Within RPBE, C15 TaCo2 (Fd-3m) is found to have a lattice constant a of 6.771 Å. As measured, it has a = 6.732 Å (MgCu2 type (C15)).
Within HSEsol, zirconium tetrachloride (P2/c) is found to have a formation energy of -1.99 eV/atom. Experimentally, it has a formation enthalpy of -980.5 kJ/mol (single crystal, 298 K).
fluorite ceria was studied in LDA, where its volume equals 12.8 Å³/atom. In the lab, CeO2 (Fm-3m) shows a volume of 13.19 Å³/atom (295 K, diffraction).
In (I4/mmm) was studied in rev-vdW-DF2, where its longitudinal speed of sound equals 2.57 km/s, its transverse speed of sound equals 0.996 km/s and its Debye temperature equals 107 K. Experiment gives In (I4/mmm) a longitudinal speed of sound of 2.46 km/s (298 K), a transverse speed of sound of 710 m/s (A6 (tetragonal)) and a Debye temperature of 111 K (tetragonal, 0 K, from elastic constants).
Within r2SCANh, tetragonal CsAuCl3 perovskite (I4/mmm) is found to have a lattice constant a of 7.492 Å and a lattice constant c of 10.967 Å. In the lab, it shows a = 7.495, c = 10.88 Å (tetragonal distorted perovskite, powder X-ray diffraction).
CeCo3B2 (P6/mmm) was studied in revTPSS, where its spin moment of Ce equals 0.00 μB and its spin moment of Co equals 0.00 μB.
Within DD-RSH-CAM, SmBiW2O9 (Pnma) (structure relaxed at the r²SCAN level) (remark: 4f levels left out) is found to have a computed band gap of 5.36 eV.
Within BLYP, Laves phase CsBi2 (Fd-3m) is found to have a lattice constant a of 10.144 Å. In experiments on CsBi2 (Fd-3m), a = 9.76 Å (C15 Cu2Mg type).
La3Si2 (P4/mbm) was studied in r2SCAN+D3, where its lattice constant a equals 7.908 Å and its lattice constant c equals 4.436 Å. When it is measured, a = 7.87, c = 4.5 Å.
Within r2SCAN+D3, iron aluminate spinel (remark: D3 may have made this false) is found to have a formation energy of -2.77 eV/atom. In experiments on FeAl2O4 (Fd-3m), the formation enthalpy is -1966 kJ/mol.
half-Heusler titanium cobalt antimonide was studied in LDA, where its lattice constant a equals 5.765 Å. When TiCoSb (F-43m) is measured, a = 5.883 Å (C1b half-Heusler, X-ray powder diffraction).
Within r2SCAN+D3, rock-salt cobalt(II) oxide (remark: D3 may have made this false) is found to have a spin moment of Co of 2.52 μB. When it is measured, the ordered moment is 3.8 μB (for Co, bulk).
Within SCAN, matlockite-type lead fluorobromide is found to have a bulk modulus of 40 GPa.
Within vdW-DF2, BaCu2GeS4 (P3121) is found to have a formation energy of -0.93 eV/atom.
Within SCAN, face-centered cubic lead is found to have a longitudinal speed of sound of 2.33 km/s, a transverse speed of sound of 1.01 km/s and a Debye temperature of 106 K. Measurements on it find a longitudinal speed of sound of 1960 m/s (bulk material), a transverse speed of sound of 700 m/s (rolled) and a Debye temperature of 88 K (fcc, 298 K).
Within BLYP, Sr5Nb4O15 (P-3c1) is found to have a formation energy of -3.09 eV/atom.